First-principles data

With GGA-PBEsol, we obtain for Si substituting for N (site 2 of 4) in YSc4GaN6 (space group P2/m) (1 in 12) a ΔE_sub of 4.8 eV.
With GGA-PBEsol, we obtain for Pb2SSe(100) surface (space group P4/nmm, no. 129) (d_slab = 6.4 Å) a valence band maximum below the vacuum level of 4.5 eV.
Measurements on Li3Bi (Fm-3m) find a band gap of 0.7 eV (thermal gap). Calculations on Li3Bi (space group P63/mmc) with HSE yield a calculated E_gap of 0.9 eV.
Experiment gives MgSiN2 (Pna21) a density of 3140 kg/m³ (ceramic, 300 K) and a = 5.272, b = 6.473, c = 4.986 Å (300 K, time-of-flight neutron powder diffraction, on the paper's own axes). With GGA-PBE, we obtain for orthorhombic MgSiN2 a crystal density of 3.081 g/cm³, a ⟨dNN⟩ of 1.836 Å, an a of 5.309 Å, a lattice parameter b of 6.495 Å, a lattice parameter c of 5.027 Å and a mean bond length at the Mg site for 4-fold coordination of 2.105 Å.
Calculations on ZnCdTe2(11-20) surface (space group P3m1, no. 156) (d_slab = 4.5 Å) with HSE06@PBE yield a calculated E_gap of 3.1 eV.
Calculations on Zr2HfN3(001) surface (space group Immm, no. 71) (d_slab = 9.6 Å) with vdW-DF-cx (remark: doubtful: it includes the strain energy of another functional's geometry) yield a surface energy of 3.1 J/m².
With SevenNet-l3i5 (machine-learned potential), we obtain for Zn4SeO3 (space group Amm2, no. 38) an enthalpy of mixing ΔH_mix from the P42/mnm end members ZnO and ZnSe of 143.5 meV/atom.
With GGA-PBE, we obtain for MgZnRh4O8 (space group F-43m) a polycrystalline shear wave velocity of 2.928 km s⁻¹, an elastic Debye temperature θD of 435.2 K and a harmonic mean of the directional hole effective masses of 2.547 m_e.
Calculations on SnVSe4 (space group P2/m, no. 10) with PBE+D3(BJ) yield an enthalpy of formation of -0.4 eV atom⁻¹.
Calculations on indium incorporated on the mercury sublattice (In_Hg) in HgSO4 (space group Pmn21, no. 31) (12.5% In substitution) with GGA-PBEsol yield an a of 6.649 Å, a lattice parameter b of 4.798 Å, a lattice parameter c of 4.847 Å, an average distance from the dopant site to its 4 nearest neighbors of 2.160 Å and a volume change per atom of 0.331 %.
Experiment gives SnTe (Fm-3m) a volume of 31.11 Å³/atom (diffraction). With MACE-MPA-0 (machine-learned potential), we obtain for rock-salt SnTe (space group Fm-3m, no. 225) a mean atomic volume of 33 Å³ per atom.
With GGA-PBE, we obtain for GaCa3SrLiAs4 (space group Cm, no. 8) a crystal density of 3.834 g/cm³, a ⟨dNN⟩ of 2.703 Å, an a of 16.34 Å, a lattice parameter b of 4.296 Å, a lattice parameter c of 7.208 Å and a ∠(a, c) of the conventional cell of 91.17 deg.